* orthorhombic Be₃Te₂Se in Cmc2₁: DD-RSH-CAM calculated DD-RSH-CAM band gap 3.48 eV
* rhombohedral ZnNiF₆ in R3̄: DD-RSH-CAM calculated DD-RSH-CAM band gap 6.25 eV
* trigonal Hg₃UCl₁₂ in P3̄1m: DD-RSH-CAM calculated DD-RSH-CAM band gap 4.67 eV
* CdI2-type germanium diiodide in P3̄m1: DD-RSH-CAM calculated DD-RSH-CAM band gap 2.67 eV [experiment: band gap = 2.59 eV (optical measurement)]